Compound & Space group & Functional & Remark & Bulk over shear modulus & Longitudinal sound speed [km/s] & Transverse sound speed [km/s] & Mean sound speed [km/s] & Debye temperature [K] & Minimum lattice thermal conductivity [W/(m K)] & experiment \\
\hline
rhombohedral Sc4Ni2CuZn & R-3m & r²SCAN & metallic, and in good metals electrons carry most of the heat & 2.42 & 5.46 & 2.82 & 3.15 & 368 & 0.95 & - \\
orthorhombic Mg3Cu & Pnma & r²SCAN & metallic, and in good metals electrons carry most of the heat & 2.10 & 5.42 & 2.92 & 3.26 & 362 & 0.87 & - \\
hexagonal NpCl3 (neptunium trichloride) & P63/m & r2SCAN+rVV10 & - & 1.89 & 3.53 & 1.97 & 2.19 & 222 & 0.48 & - \\
cubic TiSe2 (titanium diselenide) & Fd-3m & r²SCAN & - & 1.71 & 4.05 & 2.32 & 2.58 & 272 & 0.61 & TiSe2 (hexagonal layered, charge density wave state, P-3m1): Debye temperature = 251 K (powder, calorimetric, heat capacity) \\
NdTeF & P4/nmm & r²SCAN & - & 1.89 & 4.24 & 2.36 & 2.63 & 277 & 0.63 & - \\
orthorhombic ZnCrTiS4 & Imma & r²SCAN & - & 2.28 & 6.15 & 3.24 & 3.62 & 408 & 1.0 & - \\
tetragonal MgInSn6 & P4/mmm & r²SCAN & metallic, and in good metals electrons carry most of the heat & 7.72 & 2.94 & 0.98 & 1.11 & 111 & 0.31 & - \\
monoclinic K3PuO4(OH)2·2H2O & P21/c & r²SCAN & - & 2.29 & 3.80 & 1.99 & 2.23 & 290 & 0.82 & - \\
orthorhombic MgMoB4 & Immm & r²SCAN & metallic, and in good metals electrons carry most of the heat & 1.15 & 10.0 & 6.35 & 6.99 & 1007 & 3.0 & - \\
triclinic C11H11CuNO7 & P-1 & r2SCAN+rVV10 & - & 2.25 & 4.29 & 2.26 & 2.53 & 360 & 1.1 & - \\
monoclinic Zr2V2C3 & C2/m & r²SCAN & metallic, and in good metals electrons carry most of the heat & 1.76 & 7.76 & 4.41 & 4.91 & 631 & 1.7 & - \\
cubic TaMnIrAl & F-43m & r²SCAN & - & 1.77 & 5.74 & 3.26 & 3.62 & 447 & 1.2 & - \\
trigonal HfZrZn2Ga2 & P-3m1 & r²SCAN & metallic, and in good metals electrons carry most of the heat & 1.45 & 5.19 & 3.11 & 3.44 & 400 & 0.97 & - \\
tetragonal Nb4W5Mo & P4/mmm & r²SCAN & metallic, and in good metals electrons carry most of the heat & 2.66 & 5.25 & 2.63 & 2.95 & 344 & 0.90 & - \\
tetragonal SrFeSn3 & I4mm & r²SCAN & metallic, and in good metals electrons carry most of the heat & 2.64 & 3.41 & 1.71 & 1.92 & 193 & 0.43 & - \\
orthorhombic V2O5 (vanadium pentoxide) & Pbam & r²SCAN & - & 1.35 & 4.78 & 2.92 & 3.23 & 402 & 1.0 & - \\